r²SCAN gives Cu₆Sn (P3, #143) a mean atomic volume of 15 Å3/atom. r2SCAN+rVV10 gives Nd₂Pd₃Sb₄ (P4/nmm, #129) a mean atomic volume of 23 Å3/atom. LDA gives VSe2 (P-3m1) a mean atomic volume of 18 Å3/atom. r2SCAN+rVV10 gives LiZnIn3Bi4 (P-42m) a mean atomic volume of 33 Å3/atom. r²SCAN predicts that K2Ba2Fe3Ru5As4P4 (Cmm2) (no spin) has a mean atomic volume of 20 Å3/atom. r2SCAN+U+rVV10 predicts that Bi2NiHfO6 (R3) has a mean atomic volume of 13 Å3/atom. r²SCAN gives BaIrTe3 (P21/c) a mean atomic volume of 34 Å3/atom. r2SCAN+U gives SrLaFeReO₆ (P4/mmm, #123) a mean atomic volume of 12 Å3/atom. r²SCAN predicts that In₈C (P3̄m1, #164) has a mean atomic volume of 27 Å3/atom. r²SCAN gives AgScMoO₅ (I4/mmm, #139) a mean atomic volume of 17 Å3/atom. r²SCAN gives Ti₂V₄Mo₃C₉ (P6̄m2, #187) a mean atomic volume of 10 Å3/atom. r²SCAN gives CaSO4 (P-3) a mean atomic volume of 17 Å3/atom. Experimentally, CaSO4 (Cmcm) has a volume of 12.76 Å³/atom (diffraction). r²SCAN gives Ca₃Ag₄Si₃ (Amm2, #38) a mean atomic volume of 20 Å3/atom. r²SCAN gives Fe₂PdAg (P4/nmm, #129) a mean atomic volume of 14 Å3/atom. r²SCAN predicts that Sr₄ZnO₅ (P1̄, #2) has a mean atomic volume of 16 Å3/atom. r²SCAN predicts that Ga₂IrO₅ (P2/m, #10) has a mean atomic volume of 11 Å3/atom. r2SCAN+U gives Ti₇Tc₃O₂₀ (I4₁md, #109) a mean atomic volume of 11 Å3/atom. r²SCAN gives CsClO4 (Pnma) (no spin) a mean atomic volume of 19 Å3/atom. Experiment gives CsClO4 (F-43m) a volume of 21.01 Å³/atom (diffraction). r²SCAN gives Ba3La2Sb4 (R3) a mean atomic volume of 39 Å3/atom. r2SCANh gives Ba3Sm4O9 (C2/m) a mean atomic volume of 17 Å3/atom. r2SCAN+rVV10 gives NbNiAs2 (Pnma) (no spin) a mean atomic volume of 15 Å3/atom. Measurements on NbNiAs2 (Pnma) find a volume of 15.42 Å³/atom (diffraction). HSE predicts that CuMg₄V₂O₁₀ (P1, #1) has a mean atomic volume of 11 Å3/atom. r²SCAN predicts that V2AuGe (Pmmn) has a mean atomic volume of 15 Å3/atom. r²SCAN predicts that pyrochlore Y₂Ru₂O₇ has a mean atomic volume of 12 Å3/atom. r2SCAN+U gives Ga₃VO₆ (F222, #22) a mean atomic volume of 11 Å3/atom. r2SCAN+rVV10 gives Mg₂Fe₂Se₅ (C2, #5) a mean atomic volume of 25 Å3/atom. OFR2 gives tetragonal FeSi₂ a mean atomic volume of 12 Å3/atom. Experiment gives FeSi2 (P4/mmm) a volume of 12.88 Å³/atom (diffraction). r2SCAN+rVV10 gives Au2ZrOSe4 (Pm) a mean atomic volume of 25 Å3/atom. r²SCAN gives CoPSe (P2₁3, #198) a mean atomic volume of 14 Å3/atom. r2SCAN+rVV10 predicts that Mn₅PtAs₂ (P2₁/m, #11) has a mean atomic volume of 15 Å3/atom. r2SCAN+rVV10 predicts that CoGaNbS₄ (P4̄m2, #115) has a mean atomic volume of 17 Å3/atom. r²SCAN gives Ti₄CN (P2₁/c, #14) a mean atomic volume of 13 Å3/atom.